Calculated properties

| Compound | Space group | System | Functional | Remark | Result | observed |
|---|---|---|---|---|---|---|
| cubic LiAgTe | F-43m, #216 | (110) face, 6.9 Å thick film | HSE06@PBE | - | valence band maximum below the vacuum level 4.83 eV | - |
| Ti2ZrCN2 | I4mm | neutral Ti vacancy (next to 4 C and 2 N), 30-atom cell, from the pure elements | PET-MAD-S 1.6 (machine-learned potential) | - | formation enthalpy 5.60 eV | - |
| monoclinic PtPdSi | C2/m, #12 | (100) face, 6.5 Å thick film | DFT (r2SCAN) | - | work function φ 4.64 eV | - |
| Sn2Si4C5Ge | Cm | neutral C interstitial, 36-atom cell | DFT (r2SCAN) | - | max. displacement of host atoms 0.644 Å | - |
| orthorhombic mercury(II) oxide | - | - | hybrid DFT (HSE06) | - | computed max. energy gap near E_F 2.446 eV; computed energy of the lowest unoccupied state relative to the highest occupied state 2.446 eV | band gap 1.9 eV (powder) |
| L12 hafnium trialuminide | - | - | DFT (PBE) | doubtful | avg. Fermi velocity v_F 7.697 10⁵ m/s | - |
| ScAgGe | P-62m | - | DFT (PBEsol) | - | a 6.813 Å; cell parameter along the c axis 3.997 Å; volumetric mass density 6.990 g cm⁻³; mean nearest-neighbour (NN) spacing 2.682 Å; separation of the closest pair of atoms 2.589 Å | a = 6.865 Å (Guinier powder X-ray diffraction) |
| trigonal ZrTi2N3 | P-3m1, #164 | - | DFT (PBE) | - | N(E) within ~0.4 eV of E_F 0.392 states/eV per atom | - |